Computed values

With rVV10, we obtain for C4H5N3Se5 [P-1, triclinic] a volume per atom of 16 Å^3/atom. With PET-OMAD-S (machine-learned potential), we obtain for hexagonal-diamond Ge [P63/mmc, hexagonal] (+4.5% biaxial strain in the (11-20) plane) a volume per atom of 24 Å^3/atom. In the lab, unstrained Ge (Fd-3m) shows a volume of 22.64 Å³/atom (298 K, diffraction). With GGA-PBEsol, we obtain for BaCa2ScO4F [I4/mcm] a volume per atom of 14 Å^3/atom. With PET-OMat-S (machine-learned potential), we obtain for Ta2Co5NiAl4 [I4/mmm] a volume per atom of 13 Å^3/atom. With PET-OMat-S (machine-learned potential), we obtain for Li2TiF6 [P42/mnm, tetragonal] (at 6 GPa) a volume per atom of 10 Å^3/atom. In experiments on Li2TiF6 (P42/mnm) at ambient pressure, the volume is 10.64 Å³/atom (diffraction). Calculations on MgLuCu2 [Fm-3m, cubic] with LDA yield a volume per atom of 16 Å^3/atom. Calculations on NbCoCu4 [F-43m] (+3% biaxial strain in the (001) plane) with r²SCAN yield a volume per atom of 13 Å^3/atom. Calculations on TiPd3Au2 [Cmmm, orthorhombic] with GGA-PBEsol yield a volume per atom of 15 Å^3/atom. With HSE06, we obtain for AgZnGaS3 [Cm, monoclinic] a volume per atom of 21 Å^3/atom. With HSE06, we obtain for BaIrO2 [Cmcm, orthorhombic] (+1% biaxial strain in the (010) plane) a volume per atom of 17 Å^3/atom. Calculations on Sr2ZrSnO6 [P21/c, monoclinic] with SevenNet-0 (machine-learned potential) yield a volume per atom of 14 Å^3/atom. Calculations on La4FeCuCo2Ge8 [Cm, monoclinic] (-1.5% biaxial strain in the (001) plane) with r²SCAN yield a volume per atom of 19 Å^3/atom.